ScNbO4 (scandium orthoniobate) in P-4m2, #115 by GLLB-SC (remark: doubtful) -> mean electron mass 0.94 electron masses
Ga5AlN4As2 in P3m1, #156 by LDA -> calculated band gap 0.00 eV
titanium hafnium niobium silicide (TiHf2NbSi4) in Pmmm, #47 by PBEsol -> density of states within about 0.2 eV of the Fermi level 0.522 states/eV per atom
Ag-Cd compound Ag3Cd in P63/mmc, #194, +2% uniaxial strain parallel to [11-20] by PET-OMat-S (machine-learned potential) -> volume 18.6 Å³ per atom
copper chromium telluride (CuCrTe2) in P-4m2, #115, -1% uniaxial strain parallel to [100] by SevenNet-0 (machine-learned potential) -> volume 27.9 Å³ per atom
TaPbSe2S2, sheet by PBE (remark: doubtful) -> work function 5.51 eV
Pb2Cd3S4Se in Imm2, #44, biaxially strained by +0.75% in the (001) plane by PBEsol -> lattice constant a 4.273 Å, lattice constant b 4.328 Å, lattice constant c 31.53 Å, density 5.460 g/cm³, mean distance to the nearest neighbour 2.635 Å, shortest distance from Pb to its first shell of neighbours 2.813 Å
gallium aluminum arsenide (Ga2AlAs3) in P3m1, #156, ordered, space group P3m1, 17% unlike pairs by PET-MAD-S 1.6 (machine-learned potential) -> energy of formation -0.49 eV per atom
tin hafnium oxide (SnHfO4) in Cmmm, #65 by GW (G0W0 from PBE) -> calculated band gap 3.69 eV
ordered Cd0.5Zn0.5Se in P3m1, #156 by LDA -> energy of formation -0.52 eV per atom
In2PAs in P3m1 by SevenNet-l3i5 (machine-learned potential) -> volume 28.0 Å³ per atom
β-trisilicon tetranitride, -1.2% uniaxial strain parallel to [1-100] by PBEsol -> volume 10.4 Å³ per atom [experimental value: unstrained Si3N4 (P63/m): volume = 10.39 Å³/atom (150 K, diffraction)]
lithium gold rhenium oxide (LiAuRe2O8) in I-4, #82 by PBEsol (remark: doubtful) -> hole mass (harmonic mean over directions) 2.008 m_e
strontium hafnium titanium oxide (Sr2HfTiO6) in Amm2, #38, (001) plane strained biaxially by +2%, remaining dimensions unchanged by PBEsol -> energy relative to the unstrained cell 11.50 meV/atom, mean in-plane stress, positive in tension 7.132 GPa
NiAu in P4/mmm, spins alternating (001) planes by r2SCAN+rVV10 -> largest spin moment on one atom 0.002 μB
SnGe in P3m1 by PBEsol (remark: doubtful) -> density of states within about 0.2 eV of the Fermi level 0.150 states/eV per atom
Ta-Al compound Ta3Al5 in Pmmm, #47 by r²SCAN -> longest distance from Al to its first shell of neighbours 2.993 Å
zinc aluminate spinel in Fd-3m, #227, (001) plane strained biaxially by +3%, remaining dimensions unchanged by PBE -> energy relative to the unstrained cell 20.79 meV/atom, mean in-plane stress, positive in tension 10.98 GPa
ScInAlGaN4 in Imma, #74, biaxially strained by +1.6% in the (010) plane by PET-OMat-S (machine-learned potential) -> energy relative to the unstrained cell 6.924 meV/atom, mean in-plane stress, positive in tension 6.444 GPa
HgZnSSe in R3m, +3% biaxial strain in the (0001) plane, other dimensions held by LDA -> energy relative to the unstrained cell 16.94 meV/atom, mean in-plane stress, positive in tension 3.680 GPa
Ag2Se in Cmce by r²SCAN -> volume 20.8 Å³ per atom [experimental value: Ag2Se (P212121): volume = 19.80 Å³/atom (diffraction)]
Hg6S2SeTe3 in Cm, #8 by SevenNet-0 (machine-learned potential) -> bulk modulus 36 GPa
strontium chromium nitride (Sr2CrN3) in P-1, #2, pressure: 12 GPa by WC -> calculated band gap 0.56 eV
calcium aluminum hafnium oxide (CaAl2HfO6) in P4/mmm, #123 by HSEsol -> calculated smallest direct gap 4.387 eV
MoSTe in R3m by GW (G0W0 from PBE) -> calculated smallest direct gap 1.845 eV
GaSe (gallium monoselenide), sheet by PBEsol (remark: doubtful) -> electron affinity 3.90 eV
germanium-IV by GFN1-xTB (tight binding) (remark: without LO-TO splitting) -> top optical phonon 228 cm⁻¹ [experimental value: Ge (diamond cubic, Fd-3m): highest zone-centre phonon = 300.5 cm⁻¹ (300 K, micro-Raman spectroscopy)]
4H-metallic silver in P63/mmc, #194, initial space group P63/mmc by PBE -> density of states within about 0.2 eV of the Fermi level 0.263 states/eV per atom
SnSi3CGe3 in Cm, #8 by PBE -> shortest distance from Sn to its first shell of neighbours 2.263 Å, longest distance from Sn to its first shell of neighbours 2.263 Å
hafnium titanium niobium nitride (Hf2TiNb3N6) in P3m1, #156, -1.5% uniaxial strain parallel to [11-20] by LDA -> mean transverse strain 0.515 %
CsKBr2 in P-3m1, -0.75% biaxial strain in the (0001) plane by PBEsol -> strain normal to the (0001) plane 0.529 %
Te2GeO6 in P21/c, +3% uniaxial strain along [001] by PBEsol -> calculated band gap 3.66 eV